Computed values

| Formula | Symmetry | Case | Method | Remark | Result | measured |
|---|---|---|---|---|---|---|
| C20H16Br4InS8Se8 | P-1 | P = 1 GPa | r2SCAN+D3(BJ) | - | a 6.492 Å; cell parameter along the b axis 7.938 Å; lattice parameter c 33.19 Å; density 3.075 g cm⁻³; average nearest-neighbor distance 1.472 Å; shortest center-to-vertex distance in the In coordination polyhedron 2.495 Å | C20H16Br4InS8Se8 (P-1): a = 6.726, b = 8.362, c = 33.554 Å (293.1 K, X-ray diffraction, on the paper's own axes) |
| Ca2LuWO6 | C2/m | - | DFT-PBEsol | - | a 9.620 Å; cell parameter along the b axis 5.700 Å; lattice parameter c 5.636 Å; density 6.980 g cm⁻³; average nearest-neighbor distance 2.061 Å; lattice parameter β (conventional cell) 124.5 degrees | - |
| strontium lutetium indium telluride (Sr2LuInTe4) | P2/m | P2/m configuration, 46% heteroatomic pairs | DFT-r2SCAN | - | a 7.822 Å; cell parameter along the b axis 4.595 Å; lattice parameter c 8.204 Å; density 5.796 g cm⁻³; average nearest-neighbor distance 3.173 Å | - |
| Si3GeC2 | Cmc2_1 | -0.5% [100] uniaxial strain | DFT-HSE06 | - | a 9.965 Å; cell parameter along the b axis 5.769 Å; lattice parameter c 5.451 Å; density 3.834 g cm⁻³; average nearest-neighbor distance 1.984 Å; shortest center-to-vertex distance in the C coordination polyhedron 1.914 Å | - |
| C32H22O2 | P2_1/c | P = 2 GPa | HSE06+D3 | - | a 5.436 Å; cell parameter along the b axis 7.002 Å; lattice parameter c 25.41 Å; density 1.531 g cm⁻³; average nearest-neighbor distance 1.143 Å; shortest center-to-vertex distance in the O coordination polyhedron 1.361 Å | C32H22O2 (P21/c): a = 5.729 Å (single crystal, 100 K, single-crystal X-ray diffraction, on the paper's own axes) |
| In3NP2 | P3m1 | +1.6% biaxial strain in the (0001) plane | DFT-r2SCAN | - | a 4.028 Å; lattice parameter c 9.686 Å; density 5.129 g cm⁻³; average nearest-neighbor distance 2.376 Å; shortest center-to-vertex distance in the In coordination polyhedron 2.172 Å; longest In bond length in the first coordination shell 2.550 Å | - |
| Pt-Ag compound PtAg7 | Fm-3m | - | DFT-r2SCAN | - | a 8.151 Å; density 11.65 g cm⁻³; average nearest-neighbor distance 2.882 Å | - |
| Li2RaGeSe4 | I-42m | - | DFT-HSE06 | - | a 7.031 Å; lattice parameter c 8.657 Å; density 4.878 g cm⁻³; average nearest-neighbor distance 2.561 Å; shortest center-to-vertex distance in the Ra coordination polyhedron 3.363 Å; longest Ra bond length in the first coordination shell 3.506 Å | - |
| Mn-Co-In compound Mn2CoIn | F-43m | - | DFT-PBEsol | doubtful | a 5.967 Å; density 8.867 g cm⁻³; average nearest-neighbor distance 2.584 Å; shortest center-to-vertex distance in the Co coordination polyhedron 2.584 Å; longest Co bond length in the first coordination shell 2.584 Å | a = 6.142 Å (polycrystal, powder XRD) |
| vanadium selenide (V3Se) | I-42m | +3% [001] uniaxial strain | DFT-r2SCAN | - | a 9.499 Å; lattice parameter c 4.879 Å; density 6.994 g cm⁻³; average nearest-neighbor distance 2.430 Å; shortest center-to-vertex distance in the Se coordination polyhedron 2.468 Å; longest Se bond length in the first coordination shell 2.507 Å | - |
| Pt-Sn compound Pt5Sn2 | P4/mmm | - | DFT-PBEsol | - | a 3.995 Å; lattice parameter c 7.593 Å; density 16.62 g cm⁻³; average nearest-neighbor distance 2.730 Å | - |
| Ba4Zn2PNAs2 | Pm | -1% biaxial strain in the (001) plane | DFT-r2SCAN | - | a 7.272 Å; cell parameter along the b axis 4.250 Å; lattice parameter c 9.635 Å; density 5.088 g cm⁻³; average nearest-neighbor distance 2.494 Å; shortest center-to-vertex distance in the N coordination polyhedron 1.917 Å | - |
| Mo3S4Te2 | P3m1 | - | r2SCAN+D3(BJ) | - | a 3.279 Å; lattice parameter c 20.02 Å; density 5.981 g cm⁻³; average nearest-neighbor distance 2.513 Å; shortest center-to-vertex distance in the Mo coordination polyhedron 2.427 Å; longest Mo bond length in the first coordination shell 2.684 Å | - |
| indium bismuth sulfide (InBiS2) | C2/m | P = 1.5 GPa | DFT-PBEsol | - | a 16.88 Å; cell parameter along the b axis 3.690 Å; lattice parameter c 6.370 Å; density 6.546 g cm⁻³; average nearest-neighbor distance 2.610 Å; shortest center-to-vertex distance in the S coordination polyhedron 2.568 Å | - |
| iridium cobalt nickel silicide (IrCo2Ni2Si10) | R3m | P = 3 GPa | DFT-r2SCAN | - | a 3.783 Å; lattice parameter c 47.16 Å; density 6.036 g cm⁻³; average nearest-neighbor distance 2.288 Å; average Ir-site bond length (8 nearest neighbors) 2.425 Å | - |
| Mg-Pd-Zn-Ga compound MgPd4Zn2Ga | Cmmm | P = 8 GPa | DFT-r2SCAN | - | a 5.709 Å; cell parameter along the b axis 17.19 Å; lattice parameter c 6.734 Å; density 9.807 g cm⁻³; average nearest-neighbor distance 2.610 Å; shortest center-to-vertex distance in the Zn coordination polyhedron 2.615 Å | - |
| hafnium titanium carbide (HfTiC) | R3m | - | DFT-r2SCAN | - | a 6.350 Å; lattice parameter c 15.43 Å; density 8.818 g cm⁻³; average nearest-neighbor distance 2.163 Å | - |
| InAl3P3As | P3m1 | - | DFT-r2SCAN | - | a 3.970 Å; lattice parameter c 13.08 Å; density 3.383 g cm⁻³; average nearest-neighbor distance 2.405 Å | - |
| Cd5Be3S7Te | Cm | -3% [010] uniaxial strain | DFT-HSE06 | - | a 14.01 Å; cell parameter along the b axis 7.580 Å; lattice parameter c 6.442 Å; density 4.570 g cm⁻³; average nearest-neighbor distance 2.267 Å; shortest center-to-vertex distance in the Be coordination polyhedron 2.059 Å | - |
| Lu2Sc6SbAs7 | Imm2 | -1% [010] uniaxial strain | DFT-r2SCAN | - | a 7.923 Å; cell parameter along the b axis 11.04 Å; lattice parameter c 7.921 Å; density 6.065 g cm⁻³; average nearest-neighbor distance 2.738 Å; shortest center-to-vertex distance in the Sb coordination polyhedron 2.828 Å | - |
| Hg2Cd3S4Te | R3m | under biaxial strain of +2.25% in the (10-10) plane | DFT-r2SCAN | - | a 4.207 Å; lattice parameter c 53.52 Å; density 5.903 g cm⁻³; average nearest-neighbor distance 2.595 Å; shortest center-to-vertex distance in the Hg coordination polyhedron 2.560 Å; longest Hg bond length in the first coordination shell 2.867 Å | - |
| Cr-Fe-Ni compound CrFe2Ni5 | I4/mmm | - | DFT-PBEsol | doubtful | a 4.925 Å; lattice parameter c 7.087 Å; density 8.832 g cm⁻³; average nearest-neighbor distance 2.462 Å; shortest center-to-vertex distance in the Fe coordination polyhedron 2.462 Å; longest Fe bond length in the first coordination shell 2.484 Å | - |
| sodium gold telluride (NaAuTe2) | C2/m | - | DFT-r2SCAN | - | a 10.06 Å; cell parameter along the b axis 4.089 Å; lattice parameter c 6.907 Å; density 6.229 g cm⁻³; average nearest-neighbor distance 2.822 Å; lattice parameter β (conventional cell) 116.9 degrees | - |
| indium aluminum antimonide (In6AlSb7) | R3m | -1% [0001] uniaxial strain | DFT-r2SCAN | - | a 4.611 Å; lattice parameter c 78.01 Å; density 5.440 g cm⁻³; average nearest-neighbor distance 2.795 Å; shortest center-to-vertex distance in the In coordination polyhedron 2.819 Å; longest In bond length in the first coordination shell 2.835 Å | - |